{"compound": "trigonal Hf2ZrSn2Se10", "space_group": "P-3m1", "system": "-1% (0001) biaxial strain", "method": "PET-MAD-S 1.6+D3(BJ) (machine-learned potential)", "volume [Å³/atom]": 25.3}
{"compound": "InCu7O4", "space_group": "C2/m", "method": "GW (G0W0@PBEsol)", "calculated band gap [eV]": 0.48}
{"compound": "tetragonal LaCoGe", "space_group": "P4/nmm", "system": "collinear AFM, moments changing sign from one (100) plane to the next", "method": "HISS", "calculated band gap [eV]": 0.00}
{"compound": "cubic Ba6SnO8", "space_group": "Fm-3m", "method": "DFT (PBEsol)", "bulk modulus [GPa]": 79}
{"compound": "monoclinic MgZn3S2TeSe", "space_group": "Pm", "method": "LAK", "calculated smallest direct gap [eV]": 1.966}
{"compound": "cubic Ba2SnTiO6", "space_group": "Fm-3m", "system": "-3% uniaxial strain parallel to [110]", "method": "DFT (PBEsol)", "energy relative to the unstrained cell [meV/atom]": 10.59, "uniaxial stress, positive in tension [GPa]": -8.417}
{"compound": "PtAg", "space_group": "Pm-3m", "method": "DFT (PBEsol)", "calculated band gap [eV]": 0.00}
{"compound": "rhombohedral Pb3CdS2Se2", "space_group": "R3m", "method": "GW (G0W0@r2SCAN)", "calculated band gap [eV]": 1.03}
{"compound": "tetragonal Ru8Ge", "space_group": "I4/mmm", "method": "DFT (PBEsol)", "density of states within about 0.2 eV of the Fermi level [states/eV per atom]": 0.867}
{"compound": "BaSrCrNbO6", "space_group": "F-43m", "system": "spins alternating (111) planes", "method": "DD-RSH-CAM", "net magnetic moment [μB/atom]": 0.00}
{"compound": "In2Cu2Sn3", "space_group": "I4/mmm", "method": "DFT (PBEsol)", "volume [Å³/atom]": 21.2}
{"compound": "Sn2OF2", "space_group": "P42/nmc", "method": "DFT (r2SCAN)", "formation energy [eV/atom]": -1.98}
{"compound": "Ti2Pt6B", "space_group": "Fm-3m", "method": "MS2", "density of states within about 0.2 eV of the Fermi level [states/eV per atom]": 1.139, "spin polarisation near the Fermi level [%]": 70.49, "largest spin moment on one atom [μB]": 0.767}
{"compound": "trigonal Ru7PtNi2", "space_group": "P3m1", "method": "hybrid DFT (HSE06)", "density of states within about 0.2 eV of the Fermi level [states/eV per atom]": 0.727}
{"compound": "trigonal Mo3CrAl2C2", "space_group": "P3m1", "system": "+4.5% shear deformation between [1-100] and [11-20]", "method": "DFT (r2SCAN)", "density of states within about 0.2 eV of the Fermi level [states/eV per atom]": 0.596, "energy relative to the unstrained cell [meV/atom]": 10.71, "shear stress [GPa]": 5.845}
{"compound": "zinc-blende MgSe", "space_group": "F-43m", "system": "biaxially strained by +3% in the (001) plane, cell otherwise fixed", "method": "mBJ", "median energy of the optical transitions [eV]": 7.123}
{"compound": "tetragonal W2NbGe2", "space_group": "P4/mbm", "method": "MS1", "density of states within about 0.2 eV of the Fermi level [states/eV per atom]": 0.739}
{"compound": "Sc9Pd11", "space_group": "I4/m", "system": "at 4 GPa", "method": "DFT (PBEsol)", "calculated band gap [eV]": 0.00}
{"compound": "orthorhombic Mg2Zn3SeSTe3", "space_group": "C222_1", "method": "PET-OMAD-S+D3(BJ) (machine-learned potential)", "bulk modulus [GPa]": 53}
{"compound": "cubic K2VBr6", "space_group": "Fm-3m", "system": "ferromagnetic order", "method": "DFT (r2SCAN)", "net magnetic moment [μB/atom]": 0.11}
{"compound": "tetragonal Co4Ni3", "space_group": "I4/mmm", "method": "DFT (r2SCAN)", "volume [Å³/atom]": 10.7}
{"compound": "Sn2HfPbO6", "space_group": "R3", "method": "r2SCAN+rVV10", "density [g/cm³]": 6.862, "mean distance to the nearest neighbour [Å]": 2.103, "lattice constant a [Å]": 5.431, "lattice constant c [Å]": 20.44, "mean distance from the Pb site to its 6 nearest neighbours [Å]": 2.183}
{"compound": "rhombohedral RaPtCl6", "space_group": "R-3m", "system": "+1.5% (0001) biaxial strain", "method": "LAK", "calculated band gap [eV]": 2.17}
{"compound": "MnReB8", "space_group": "P2/m", "method": "r2SCAN+SOC", "density of states within about 0.2 eV of the Fermi level [states/eV per atom]": 0.207, "largest spin moment on one atom [μB]": 0.881, "largest orbital moment on one atom, in size [μB]": 0.003}
{"compound": "Nb6Mo5Al", "space_group": "Immm", "method": "DFT (r2SCAN)", "volume [Å³/atom]": 16.7}
{"compound": "tetragonal Li", "space_group": "I4/mmm", "method": "DFT (PBEsol)", "volume [Å³/atom]": 20.2, "expt.": "Li (Im-3m): volume = 21.05 Å³/atom (20 K, diffraction)"}
{"compound": "Pb3CdSe4", "space_group": "Amm2", "system": "at 4 GPa", "method": "GW (G0W0@HSE06)", "calculated smallest direct gap [eV]": 1.149, "median energy of the optical transitions [eV]": 3.353}
{"compound": "RuB", "space_group": "P-6m2", "system": "-0.8% uniaxial strain along [11-20]", "method": "PET-OMAD-S (machine-learned potential)", "energy relative to the unstrained cell [meV/atom]": 0.909, "uniaxial stress, positive in tension [GPa]": -3.537}
{"compound": "trigonal LaGaN2", "space_group": "P3_121", "system": "-3.6% uniaxial strain parallel to [0001]", "method": "mBJ", "remark": "doubtful", "hole mass (harmonic mean over directions) [m_e]": 1.652}
{"compound": "zinc-blende AlAs", "space_group": "F-43m", "system": "-3% biaxial strain in the (001) plane", "method": "DFT (PBEsol)", "volume [Å³/atom]": 22.2, "expt.": "unstrained AlAs (F-43m): volume = 22.67 Å³/atom (diffraction)"}
{"compound": "tetragonal MnFe7", "space_group": "I4/mmm", "system": "+1.8% shear deformation between [100] and [001]", "method": "PET-OMat-S (machine-learned potential)", "energy relative to the unstrained cell [meV/atom]": 1.261, "shear stress [GPa]": 1.933}
{"compound": "ilmenite-type MgSnO3", "method": "hybrid DFT (HSE06)", "calculated smallest direct gap [eV]": 4.795}